crystal  space group  system  method  remark  result  measured
wurtzite MgSe  P63mc  +5.4% shear strain between [0001] and [11-20]  GLLB-SC  -  hole effective mass (harmonic mean over directions) 0.674 m_0  -
Ba3WS6  Fm-3m  P = 4.5 GPa  B3LYP  -  computed band gap 1.05 eV  -
SnSeTe  P-3m1  -  PBE+D3(BJ)  -  mean atomic volume 28.3 Å3/atom  -
Sn3CuO4  P4mm  -  vdW-DF-cx  -  mean atomic volume 16.2 Å3/atom  -
LuIn2AlO6  R3  -  r2SCAN  -  mean atomic volume 11.7 Å3/atom  -
TiTaNbC3  I4mm  +1.6% biaxial strain parallel to (001), zero out-of-plane strain  CHGNet 0.3.0 (machine-learned potential)  -  strain energy 11.07 meV atom⁻¹; ⟨σ_∥⟩ (tension positive) 9.584 GPa  -
Tb3Cr11C4  Cmmm  -  PBE  -  mean atomic volume 12.6 Å3/atom  -
Re2SSe3  -  sheet, in the unit cell of W2SSe3  PBEsol  -  computed band gap 0.00 eV  -
Sc2GaAlO6  R3  -  MACE-MPA-0 (machine-learned potential)  -  arithmetic mean of the Voigt and Reuss shear moduli 87.38 GPa; Hill-averaged Young's modulus 224.7 GPa; elastic constant C11 336.1 GPa; elastic constant C12 156.0 GPa; elastic constant C13 97.02 GPa; elastic constant C33 240.9 GPa  -
PrRh3C2  P6/mmm  -  PET-OMat-S (machine-learned potential)  without LO-TO splitting  top zone-centre optical mode 476 cm-1  -
Eu2AgCuAs2  P-6m2  in the unit cell of Eu2AgCuP2  PBEsol  -  total magnetic moment per atom 2.34 μB per atom  -
Zn4Te2SSe  Amm2  -  TASK  -  computed band gap 2.26 eV  -
YInN2  P4/nmm  +1.5% biaxial strain parallel to (001), zero out-of-plane strain  PBE  without LO-TO splitting  top zone-centre optical mode 576 cm-1  -
TiWN2  Pmm2  -  PET-MAD-S 1.6 (machine-learned potential)  -  heat of formation -1.20 eV atom⁻¹  -
B1 barium monoselenide  -  uniaxial [111] strain of +2.4%  PBE0  -  computed band gap 3.48 eV  unstrained BaSe (Fm-3m): band gap = 3.7 eV
eta carbide (Fe2C)  -  -  PBEsol  -  computed band gap 0.00 eV  -
KFeHf2O6  Amm2  -  PBE  doubtful  electron effective mass m* 4.75 m_0  -
MgCdHg4O6  P3m1  -  MACE-MPA-0 (machine-learned potential)  -  mean atomic volume 17.3 Å3/atom  -
aluminium trichloride  C2/m  -2.25% equibiaxial strain in (001)  PBE+D3(BJ)  -  mean atomic volume 21.5 Å3/atom  unstrained AlCl3 (C2/m): volume = 22.09 Å³/atom (diffraction)
Ag7In3  P3m1  uniaxial [0001] strain of -0.8%  PBE  doubtful: the k-mesh, or the interpolation on it, may be too coarse  mean atomic volume 20.2 Å3/atom  -
Cr3Mn3Zn2C2  P-4m2  -  PBE  -  computed band gap 0.00 eV  -
WNi2Al  Fm-3m  on the lattice of TiNi2Al  r2SCAN  -  total magnetic moment per atom 0.00 μB per atom  -
ZnGe2HfO5  P3m1  -  rVV10  doubtful: the gap is so narrow that the bands may be inverted  hole effective mass (harmonic mean over directions) 0.710 m_0  -
B2NSb  P-4m2  -  r2SCAN  -  mean atomic volume 12.0 Å3/atom  -
zinc-blende GaP  F-43m  -  PBE+D3(BJ)  -  mean atomic volume 20.5 Å3/atom  volume = 20.24 Å³/atom (diffraction)
WZ aluminium arsenide  -  -  PBE  -  arithmetic mean of the Voigt and Reuss shear moduli 38.59 GPa; Hill-averaged Young's modulus 97.19 GPa; elastic constant C11 124.1 GPa; elastic constant C12 45.08 GPa; elastic constant C13 31.54 GPa  AlAs (F-43m): shear modulus = 42.4 GPa, Young's modulus = 116 GPa
Bi2SbTe3  P3m1  -  HSE06  doubtful: the gap is so narrow that the bands may be crossed or inverted  computed direct gap E_g,dir 0.096 eV  -
CaPbZr2O6  P4/mmm  -  PBE  -  electron effective mass m* 0.63 m_0  -
Nb3VC3Si  P3m1  uniaxial [1-100] strain of -3%  r2SCAN  -  average DOS within approximately ±0.4 eV of the Fermi level 0.479 states/eV per atom; strain energy 10.03 meV atom⁻¹; stress along the uniaxial loading direction (positive for tension) -8.969 GPa  -
Ta2O5  Pmm2  -3.6% uniaxial strain along [010], other dimensions held  PBEsol  -  electron effective mass m* 0.61 m_0  -
TiMoCN  R3m  -  PBE  -  average DOS within approximately ±0.2 eV of the Fermi level 0.393 states/eV per atom; mean magnitude of the group velocity on the Fermi surface 5.170 10⁵ m/s  -
Hf3SiO8  P2/m  P = 12 GPa  PBEsol  -  mean atomic volume 10.8 Å3/atom  -